Calculations on SnSi₃ (space group No. 156) (at 1 GPa) with PET-OMAD-S (machine-learned potential) yield a mean atomic volume of 22.9 A^3/atom. With HSE06, we obtain for Zn₄SeS₂Te (space group No. 8) a mean atomic volume of 22.9 A^3/atom. With PBEsol, we obtain for CoSnCl₅F (space group No. 1) (at 0.5 GPa) a mean atomic volume of 20.5 A^3/atom. Calculations on CdZn₂S₃ (space group No. 157) with PET-OMat-S (machine-learned potential) yield a mean atomic volume of 22.1 A^3/atom. Calculations on InSeI (space group No. 12) with PET-OMat-S+D3(BJ) (machine-learned potential) yield a mean atomic volume of 33.7 A^3/atom. Experimentally, InSeI (I41/a) has a volume of 36.45 Å³/atom (diffraction). Calculations on AgAlSe2 (space group P3m1) (-1.5% uniaxial strain along [1-100]) with r²SCAN yield a mean atomic volume of 21.3 A^3/atom. In the lab, unstrained AgAlSe2 (I-42d) shows a volume of 23.83 Å³/atom (diffraction). Calculations on BaSr3Te4 (space group Cmmm) with r²SCAN yield a mean atomic volume of 39.3 A^3/atom. Calculations on HgNi (space group No. 221) (-0.75% biaxial strain in the (001) plane) with vdW-DF2 yield a mean atomic volume of 17.7 A^3/atom. As measured, unstrained HgNi (P4/mmm) has a volume of 13.98 Å³/atom (diffraction). Calculations on Cd5S3Te2 (space group Imm2) with r²SCAN yield a mean atomic volume of 28.9 A^3/atom. Calculations on γ''-NbNi₃ (space group No. 139) with PET-OMat-S (machine-learned potential) yield a mean atomic volume of 12.4 A^3/atom. In experiments on NbNi3 (I4/mmm), the volume is 12.14 Å³/atom (diffraction). With GFN1-xTB (tight binding), we obtain for Si₆Ge₅C (space group No. 157) a mean atomic volume of 20.5 A^3/atom. Calculations on ZrSHCl (space group No. 160) (+2.4% uniaxial strain along [1-100]) with r2SCAN+D3(BJ) yield a mean atomic volume of 17.2 A^3/atom.